Calculated properties

## Pt$_2$Al$_3$ in P6$_3$/mmc, no. 194, at a pressure of 9 GPa
LAK results
calculated band gap: 0.0 eV

## titanium (Ti) in Im-3m, no. 229
vdW-DF2 results
volume: 18 Å³ per atom
experimental value: volume = 17.68 Å³/atom (298 K, diffraction)

## Fe$_7$Ni in Pmmm, no. 47, (001) biaxial strain, ε = -1.5%
EAM (force field) results
volume: 11 Å³ per atom

## ramsdellite-type titanium(IV) oxide, under uniaxial strain of -1.5% in the [010] direction
hybrid DFT (HSE06) results
longest distance from Ti to its first shell of neighbours: 2.082 Å
mean transverse strain: 0.342 %

## Hf$_3$ZrSb$_4$O$_2$ in Amm2, no. 38
DFT (LDA) results
density of states within about 0.2 eV of the Fermi level: 0.181 states/eV per atom

## NiRuCu$_6$ in P4/mmm, no. 123
DFT (r2SCAN) results
energy of formation: 0.2 eV per atom

## Zn$_3$Bi$_2$S$_2$Cl$_8$ in C2/m, no. 12
PBEsol+D3(BJ) results
mean electron mass: 0.70 electron masses

## Rb$_4$Mg$_2$SnSi in Amm2, no. 38, in the unit cell of Cs$_4$Mg$_2$SnSi
LAK results
calculated smallest direct gap: 0.416 eV